DFT results

Formula, Symmetry, Case, Theory, Remark, Result, experiment
antiperovskite Sc3InB, Pm-3m, -, GGA-PBEsol, -, density 4.335 g/cm³; mean distance to the nearest neighbour 2.511 Å; lattice constant a 4.638 Å; mean distance from the B site to its 6 nearest neighbours 2.319 Å, a = 4.56 Å (diffraction)
NiCu2In, F-43m, -, GGA-PBEsol, -, density 9.464 g/cm³; mean distance to the nearest neighbour 2.578 Å; lattice constant a 5.953 Å; mean distance from the In site to its 8 nearest neighbours 2.578 Å, -
NaP3, R-3m, -, GGA-PBEsol, -, density 1.582 g/cm³; mean distance to the nearest neighbour 2.236 Å; lattice constant a 5.016 Å; lattice constant c 16.75 Å; mean distance from the P site to its first shell of neighbours 1.978 Å, -
zinc-blende GaAs, F-43m, +4.5% biaxial strain in the (001) plane, GGA-PBEsol, -, density 5.063 g/cm³; mean distance to the nearest neighbour 2.492 Å; shortest distance from As to its first shell of neighbours 2.492 Å; longest distance from As to its first shell of neighbours 2.492 Å, "unstrained GaAs (zincblende, F-43m): density 5.32 g/cm³ (300 K)"
NiAs-type ScTe, P63/mmc, -, GGA-PBEsol, -, density 5.818 g/cm³; mean distance to the nearest neighbour 2.911 Å; lattice constant a 4.053 Å; lattice constant c 6.923 Å; mean distance from the Sc site to its 8 nearest neighbours 3.048 Å, "density 5.65 g/cm³ (hexagonal, 298 K), a = 4.12, c = 6.748 Å (NiAs type, 298 K)"
Ni3Pb2O2, R-3m, -, GGA-PBEsol, -, density 9.427 g/cm³; mean distance to the nearest neighbour 2.107 Å; lattice constant a 5.438 Å; lattice constant c 12.84 Å; mean distance from the O site to its 3 nearest neighbours 1.875 Å, -
ordered Zn0.5Hg0.5S, P-4m2, -, GGA-PBEsol, -, density 6.186 g/cm³; mean distance to the nearest neighbour 2.387 Å; mean distance from Zn to its 4 nearest neighbours 2.338 Å; mean distance from Hg to its 4 nearest neighbours 2.534 Å, -
chalcopyrite AgGaS2, I-42d, -, GGA-PBEsol, doubtful, density 4.796 g/cm³; lattice constant c 10.49 Å; mean distance from the Ga site to its 4 nearest neighbours 2.287 Å, "density 4.7 g/cm³ (chalcopyrite, 298 K), a = 5.755, c = 10.28 Å (chalcopyrite, 298 K)"
CsCl-type CaPd, Pm-3m, -, GGA-PBEsol, -, density 5.836 g/cm³; mean distance to the nearest neighbour 3.003 Å; lattice constant a 3.467 Å; mean distance from the Ca site to its 8 nearest neighbours 3.003 Å, a = 3.518 Å (cP2)
Ti3AlGe, Pm-3m, -, GGA-PBEsol, -, density 4.079 g/cm³; mean distance to the nearest neighbour 2.505 Å; lattice constant a 4.626 Å; mean distance from the Ge site to its 6 nearest neighbours 2.313 Å, -
LiPd2Sn, Fm-3m, -, GGA-PBEsol, -, density 9.191 g/cm³; mean distance to the nearest neighbour 2.708 Å; lattice constant a 6.254 Å; mean distance from the Li site to its 8 nearest neighbours 2.708 Å, "a = 6.264 Å (Heusler L21, 300 K, powder XRD)"
Ga2AlAs3, I-4m2, -, GGA-PBEsol, -, density 4.755 g/cm³; mean distance to the nearest neighbour 2.454 Å; lattice constant a 4.014 Å; lattice constant c 16.96 Å; mean distance from the As site to its 4 nearest neighbours 2.455 Å, -